Compound; Space group; System; Functional; Average volume per atom [Å³ per atom]; expt.
Ca2GeN2; P42/mbc; -; r2SCAN; 15.6; -
Ga2Pt2Mg3Na; P3m1, trigonal; -; PBEsol; 18.2; -
Al10Ni5Fe4; R-3m, rhombohedral; -; r2SCAN; 12.1; -
KB2C4N; P-1, triclinic; -; r2SCAN+rVV10; 12.9; -
half-Heusler SnAuMg; F-43m, cubic; -; r2SCAN; 22.2; volume = 21.95 Å³/atom (diffraction)
La5YIr3; Cm; -; r2SCAN; 31.9; -
Ta4Zr5C5N4; I4/mmm, tetragonal; -; r2SCAN; 11.8; -
Fe; Im-3m, cubic; NM calculation; r2SCAN; 10.2; Fe (Im-3m): volume = 11.78 Å³/atom (diffraction)
Sn3Hf6C4; P-6m2, hexagonal; -; r2SCAN; 16.6; -
Zr2Ge2SbTe; P4/nmm, tetragonal; -; r2SCAN; 22.3; -
CaMgTeSe; P63mc; -; r2SCAN+rVV10; 25.8; -
BeB2C2; P-421m; -; r2SCAN; 6.3; -
SnCdLi2S4; Pmn21, orthorhombic; -; HSE06+D3; 21.6; volume = 22.48 Å³/atom (296 K, diffraction)
Hf2GeO5; P21/c, monoclinic; -; HSE06; 12.8; -
AlGeSe4; I-42m, tetragonal; -; r2SCAN+rVV10; 26.1; -
V2TiLiF15; R3c, rhombohedral; -; r2SCAN+U+rVV10; 12.0; -
Fe2SmSi2; I4/mmm, tetragonal; -; PBEsol; 14.9; -
Ti20Li9N30; C2/m, monoclinic; -; r2SCAN; 9.4; -
Hg2AgCsSi2Te6; P-1, triclinic; -; r2SCAN+rVV10; 34.2; -
Li2CdTiO4; I-42m; -; r2SCAN; 11.9; -
Ca12Mg5AuIr6O36; P-1; -; r2SCAN; 11.5; -
Al11LiNa10O22; Cm, monoclinic; -; r2SCAN; 12.2; -
Ga3Mg3N5; R3m, rhombohedral; -; HSE06; 11.8; -
Ga4Hf2Mg2Sc5B16; R-3m, rhombohedral; -; r2SCAN; 11.3; -